DFT results

Formula  Symmetry  System  Functional  Result  observed
Mn3RbO6  C2/m  -  r²SCAN+U  magnetic moment 0.00 μB per atom  -
Cs3SbBr6  R-3  -  r²SCAN+rVV10  magnetic moment 0.00 μB per atom  -
CoV5B12  P6/mmm  -  DFT-r2SCAN  formation energy -0.61 eV per atom  -
PdSeS  P21  -  r²SCAN+rVV10  magnetic moment 0.00 μB per atom  -
FePO4  P6_422  -  DFT-r2SCAN  calculated band gap 2.51 eV  -
Zr3Te3SeS  R-3m  -  DFT-r2SCAN  volume 27.2 Å³ per atom  -
PdCs2Br4  I4/mmm  -  DFT-HSE06  calculated least direct gap 2.90 eV  -
PbAlRh2  P6_3/mmc  -  DFT-r2SCAN  magnetic moment 0.00 μB per atom  -
HfNI  Pmmn  -  r²SCAN+D4  density 7.32 g/cm³; energy above competing phases -123 meV/atom  -
KSi  P-43n  -  DFT-r2SCAN  magnetic moment 0.00 μB per atom  -
Ir2S3  Pbcn  no spin  DFT-r2SCAN  bulk modulus 191 GPa  -
Cd3Na2KP3  P6_3/mcm  -  DFT-r2SCAN  magnetic moment 0.00 μB per atom  -
Pt2W5Sc  P4/mmm  -  DFT-PBE  calculated band gap 0.00 eV  -
SrTa2O6  P4/mmm  -  DFT-r2SCAN  volume 13.8 Å³ per atom  SrTa2O6 (Pnma): volume = 13.12 Å³/atom (diffraction)
layered trirutile MoNbLiO6  -  -  DFT-PBE  calculated band gap 2.05 eV  -
W2Nb2K3O12  P-4m2  -  DFT-PBE  magnetic moment 0.00 μB per atom  -
Pb3Te2Br2  R-3m  -  DFT-HSE06  calculated band gap 1.74 eV  -
Co2Pd2Pt  I4/mmm  double counting: fixed, kelvin: 600  PBEsol+DMFT at 600 K with a fixed double counting  magnetic ions' share of the states at the poorer edge of the gap by DMFT, taken as 0 if there is no gap or a wide band sets it 0.0 %  -
NiK2C2  P-3m1  -  DFT-r2SCAN  volume 22.3 Å³ per atom  -
Zn2Rh  Cmcm  -  DFT-PBE  magnetic moment 0.00 μB per atom  -
SnNaN  P6_3mc  -  DFT-PBE  magnetic moment 0.00 μB per atom  -
Hg2GeSiO6  Pmn21  -  DFT-r2SCAN  volume 14.5 Å³ per atom  -
La3C4N8I  P2_1/m  -  r²SCAN+rVV10  shear modulus 21 GPa; Young's modulus 54 GPa  -
Ni9Ti6Sc2Si2  P-6m2  -  the learned potential PET-OMATPES, at its own relaxed structure and not DFT's  volume, as a learned potential alone relaxes it 13.21 Å³ per atom; formation energy, as a learned potential alone relaxes it -0.537 eV per atom; energy above rivals, as a learned potential alone relaxes it 37 meV per atom  -
BiLa2LiI6  Cm  -  DFT-HSE06  calculated least direct gap 1.15 eV  -
A15 V3Ir  Pm-3n  -  DFT-PBE  formation energy -0.50 eV per atom  -
MnCa2O3  Fddd  -  r²SCAN+U  calculated band gap 3.51 eV  -
FeBrF2  P4/nmm  transition: Néel  PBE force theorem, Monte Carlo  Néel temperature by the force theorem 421 K  -
Li5ON  Imm2  -  DFT-r2SCAN  volume 11.4 Å³ per atom  -
WTeCl7  C2/m  -  r²SCAN+rVV10  largest atomic moment 0.95 μB; magnetisation 0.00 T; lead of parallel spins over the best other order -84 meV per magnetic atom  -
Ni2PbF6  Fm-3m  -  DFT-PBE  magnetic moment 0.00 μB per atom  -
CuKF4  Cmc2_1  -  r²SCAN+rVV10  magnetic moment 0.00 μB per atom  -